Simulation summary

| Crystal | Symmetry | System | experiment | Method | Remark | Computed band gap [eV] |
|---|---|---|---|---|---|---|
| Na6SbBi | P-6m2, No. 187 | (11-20) surface plane, 13.4 Å thick layer | - | HSE06 | - | 0.47 |
| GeBiSbTe4 | R3m, No. 160 | - | GeBiSbTe4 (trigonal, R-3m): band gap = 0.2 eV | LAK | - | 0.24 |
| PbBr2 (lead(II) bromide) | P6_3mc, No. 186 | - | PbBr2 (Pnma): optical gap = 3.97 eV (8 K, polarized reflectance) | HSE06@PBE | - | 3.31 |
| Sn4GeSeTe4 | R3m | - | - | HSE06 | doubtful: the step to a band edge, which was taken from another method's bands, may not hold here | 0.57 |
| MoSSe | Pnma, No. 62 | 2D sheet, 3-layer stack | MoSSe (P3m1): band gap = 1.96 eV (film, 1 layer, 13 K, scanning tunnelling spectroscopy) | rVV10 | - | 0.99 |
| anti-ThCr2Si2-type La2BiO2 | - | (101) surface plane, 7.7 Å thick layer | - | PBE | - | 0.00 |
| SnO2 (tin dioxide) | P3_221, No. 154 | (0001) surface plane, 8.3 Å thick layer | bulk SnO2 (rutile, P42/mnm): band gap = 3.7 eV | LDA | - | 1.86 |
| ordered W0.5Mo0.5Se2 | Pmma, No. 51 | 2D sheet, thickness 1 layer | W0.5Mo0.5Se2 (monolayer, P63/mmc): optical gap = 1.57 eV (monolayer, 300 K, photoluminescence) | HSE06 | - | 2.08 |
| InAl2P2As | P3m1, No. 156 | - | - | PBE0@PBE | - | 2.68 |
| Si5GeN8 | R-3m | - | - | HSE06@PBE | - | 3.75 |
| niobium iron antimonide half-Heusler | - | (110) surface plane, 4.2 Å thick layer | bulk NbFeSb (F-43m): band gap = 0.41 eV (room-temperature FTIR reflectance) | PBE | doubtful | 0.00 |
| CSi3 | P3m1, No. 156 | (11-20) surface plane, 5.1 Å thick layer | - | PBEsol | - | 0.00 |
| Ba2LaNbO6 | C2/m, No. 12 | - | - | AM05 | - | 3.00 |
| ordered Sn0.25Si0.25Ge0.5 | Pmn2_1, No. 31 | - | - | r2SCAN | - | 0.28 |
| ordered Ga0.5Al0.5As | P3m1, No. 156 | - | - | r2SCAN | - | 1.45 |
| ZnO (zinc oxide) | F-43m, No. 216 | (110) surface plane, 4.8 Å thick layer | bulk ZnO (zinc blende, F-43m): band gap = 3.27 eV | HSE06@PBE | - | 3.18 |